Computed values

| Crystal | Space group | Case | Functional | Result | lab value |
|---|---|---|---|---|---|
| CuIn2 | I4/mcm | same cell size and shape as AuIn2 | r²SCAN | density of states within about 0.2 eV of the Fermi energy 0.388 states/eV per atom | - |
| NbWSe4 | Cm | on the lattice of NbWTe4 | HSE | density of states within about 0.2 eV of the Fermi energy 0.328 states/eV per atom | - |
| Bi2LaY | R-3m | - | HSE | density of states within about 0.2 eV of the Fermi energy 0.098 states/eV per atom; G_Hill 32.01 GPa; Hill Young's modulus EH 80.35 GPa; elastic stiffness constant C11 95.53 GPa; elastic stiffness constant C12 28.55 GPa; elastic stiffness constant C13 40.23 GPa | - |
| IrNb6Pd | I4/mmm | - | HSE12s | density of states within about 0.2 eV of the Fermi energy 0.877 states/eV per atom | - |
| SiW | P4/nmm | - | TPSS | density of states within about 0.2 eV of the Fermi energy 0.234 states/eV per atom; average band velocity magnitude at EF 4.833 10⁵ m/s | - |
| Pd2Sc | Fddd | - | r²SCAN | density of states within about 0.2 eV of the Fermi energy 0.442 states/eV per atom; unscreened plasma energy averaged over polarisation directions 3.769 eV; mean ρ0 × λ over crystal directions 17.65 10⁻¹⁶ Ω m² | - |
| Mn2Sn | I4/mmm | - | r²SCAN | density of states within about 0.2 eV of the Fermi energy 0.394 states/eV per atom; average band velocity magnitude at EF 6.658 10⁵ m/s; DOS spin polarization near EF -15.62 %; largest local spin magnetic moment μ_spin 3.677 μB | - |
| α-titanium | P63/mmc | - | GGA-PBEsol | density of states within about 0.2 eV of the Fermi energy 1.129 states/eV per atom; average band velocity magnitude at EF 2.692 10⁵ m/s; unscreened plasma energy averaged over polarisation directions 3.944 eV; Drude ħω_p (ab-plane component) 3.903 eV; intraband plasma frequency ωp (E ∥ c) 4.024 eV; mean ρ0 × λ over crystal directions 11.35 10⁻¹⁶ Ω m² | plasma energy = 2.52 eV (Drude fit by eye to infrared optical constants) |
| HfNi2Si2 | I4/mmm | +1% [001] uniaxial strain | revTPSS | density of states within about 0.2 eV of the Fermi energy 0.550 states/eV per atom; ΔE vs. the undeformed cell 0.627 meV per atom; uniaxial stress (tension positive) 1.727 GPa | - |
| Sn3CdO4 | Amm2 | on the lattice of Sn3ZnO4 | DFT-LDA | density of states within about 0.2 eV of the Fermi energy 0.071 states/eV per atom | - |
| GaGeV4 | P4/mmm | - | HSE | density of states within about 0.2 eV of the Fermi energy 0.424 states/eV per atom | - |
| AgCuSnTi | F-43m | - | HSE | density of states within about 0.2 eV of the Fermi energy 0.422 states/eV per atom; average band velocity magnitude at EF 5.391 10⁵ m/s | - |